Calculated properties

Formula & Space group & Case & Theory & Remark & Result & experiment \\
\hline
HfSiO4 (hafnium silicate) & F-43m & - & GGA-PBE & - & lowest zone-center optical phonon frequency (negative if imaginary) 51.92 cm⁻¹; mean electronic dielectric constant ε∞ 2.233; long-wavelength index of refraction (isotropic average) 1.494; refractive index difference ne − no 0.000 & HfSiO4 (phase not stated): electronic permittivity = 3.8 \\
SnZrPb2O6 & I4mm & - & LDA & - & lowest zone-center optical phonon frequency (negative if imaginary) -90.46 cm⁻¹ & - \\
hcp cobalt & - & at 10 gigapascals & GGA-PBEsol & - & lowest zone-center optical phonon frequency (negative if imaginary) 174.9 cm⁻¹ & - \\
ZrTiO4 (zirconium titanate) & C2/m & +1.5% biaxial strain parallel to (010) & GGA-PBEsol & - & lowest zone-center optical phonon frequency (negative if imaginary) 106.6 cm⁻¹ & - \\
PdCoW8Si2 & P422 & - & SevenNet-0 (machine-learned potential) & - & lowest zone-center optical phonon frequency (negative if imaginary) 61.17 cm⁻¹ & - \\
Al2PAs & R3m & - & GGA-PBE & - & lowest zone-center optical phonon frequency (negative if imaginary) 92.50 cm⁻¹ & - \\
rock salt sodium hydride & - & +2% biaxial strain parallel to (001) & LDA & - & lowest zone-center optical phonon frequency (negative if imaginary) 489.9 cm⁻¹; mean electronic dielectric constant ε∞ 3.337 & - \\
WV3As4 & P-3m1 & - & PET-MAD-S 1.6 (machine-learned potential) & - & lowest zone-center optical phonon frequency (negative if imaginary) 91.82 cm⁻¹ & - \\
Al3NPAs & P3m1 & - & LDA & - & lowest zone-center optical phonon frequency (negative if imaginary) 78.17 cm⁻¹ & - \\
LaB2 & P6/mmm & +1.5% biaxial strain parallel to (11-20) & PET-MAD-S 1.6 (machine-learned potential) & - & lowest zone-center optical phonon frequency (negative if imaginary) 229.0 cm⁻¹ & - \\
L10 NiFe & P4/mmm & - & r²SCAN & - & lowest zone-center optical phonon frequency (negative if imaginary) 211.6 cm⁻¹ & - \\
W4Ge3Si5 & Cm & - & PET-MAD-S 1.6 (machine-learned potential) & - & lowest zone-center optical phonon frequency (negative if imaginary) 109.5 cm⁻¹ & - \\
Ti2PbBaO6 & P4/mmm & at 10 gigapascals & GGA-PBEsol & doubtful & lowest zone-center optical phonon frequency (negative if imaginary) -50.22 cm⁻¹ & - \\
PbSiGe2 & P-4m2 & - & GGA-PBE & - & lowest zone-center optical phonon frequency (negative if imaginary) 53.51 cm⁻¹ & - \\
SnHf3 & Fm-3m & - & GGA-PBEsol & - & lowest zone-center optical phonon frequency (negative if imaginary) 90.48 cm⁻¹ & - \\
4H-silicon carbide & - & +4.5% biaxial strain parallel to (0001) & GGA-PBEsol & - & lowest zone-center optical phonon frequency (negative if imaginary) 187.7 cm⁻¹; mean electronic dielectric constant ε∞ 7.479 & unstrained SiC (4-layer polytype, P63mc): electronic permittivity = 6.56 (in the basal plane, long-wavelength limit of Cauchy fit to measured indices) \\
Cr2ZrHf2N5 & I4/mmm & - & PET-OMat-S (machine-learned potential) & - & lowest zone-center optical phonon frequency (negative if imaginary) -70.22 cm⁻¹ & - \\
rhombohedral bismuth(III) selenide & - & - & rev-vdW-DF2 & - & lowest zone-center optical phonon frequency (negative if imaginary) 42.88 cm⁻¹ & - \\
Li2SeO3 & Cc & - & MACE-MPA-0 (machine-learned potential) & - & lowest zone-center optical phonon frequency (negative if imaginary) 73.84 cm⁻¹ & - \\
IrCu3 & Fm-3m & - & PET-OMat-S (machine-learned potential) & - & lowest zone-center optical phonon frequency (negative if imaginary) 141.6 cm⁻¹ & - \\
ZnMgGe2O6 & R3 & - & SevenNet-0 (machine-learned potential) & - & lowest zone-center optical phonon frequency (negative if imaginary) 120.5 cm⁻¹ & - \\
ZnHgMg2O4 & P4/mmm & - & MACE-MPA-0 (machine-learned potential) & - & lowest zone-center optical phonon frequency (negative if imaginary) -41.34 cm⁻¹ & - \\
Sn2Na & I4/mmm & - & GGA-PBEsol & - & lowest zone-center optical phonon frequency (negative if imaginary) 102.0 cm⁻¹ & - \\
InGaN2 & P-4m2 & at 1.5 gigapascals & GGA-PBEsol & - & lowest zone-center optical phonon frequency (negative if imaginary) 145.4 cm⁻¹ & - \\
WO3 (tungsten(VI) oxide) & Pm-3m & - & PET-OMat-S (machine-learned potential) & - & lowest zone-center optical phonon frequency (negative if imaginary) 87.12 cm⁻¹ & - \\
AlScN2 & P3m1 & at 5 gigapascals & GGA-PBEsol & - & lowest zone-center optical phonon frequency (negative if imaginary) 219.0 cm⁻¹; mean electronic dielectric constant ε∞ 5.932; long-wavelength index of refraction (isotropic average) 2.436; refractive index difference ne − no 0.000 & - \\
wurtzite gallium arsenide & - & +2.4% biaxial strain parallel to (0001) & LDA & - & lowest zone-center optical phonon frequency (negative if imaginary) 56.23 cm⁻¹ & - \\
SnAuCuAg & F-43m & - & PET-OMat-S (machine-learned potential) & - & lowest zone-center optical phonon frequency (negative if imaginary) 78.34 cm⁻¹ & - \\
PbAl2SnO6 & R32 & - & SevenNet-l3i5 (machine-learned potential) & - & lowest zone-center optical phonon frequency (negative if imaginary) -203.8 cm⁻¹ & - \\
SnSiGe2 & P-4m2 & uniaxial strain ε = +1.2% along [001] & GFN1-xTB (tight binding) & - & lowest zone-center optical phonon frequency (negative if imaginary) 28.36 cm⁻¹ & - \\
Sc4Sb2O & I4/mmm & - & MACE-MPA-0 (machine-learned potential) & - & lowest zone-center optical phonon frequency (negative if imaginary) 68.26 cm⁻¹ & - \\
ZnMg3S4 & Pm-3m & -2.25% biaxial strain parallel to (001) & PET-OMAD-S+D3(BJ) (machine-learned potential) & - & lowest zone-center optical phonon frequency (negative if imaginary) 42.50 cm⁻¹ & - \\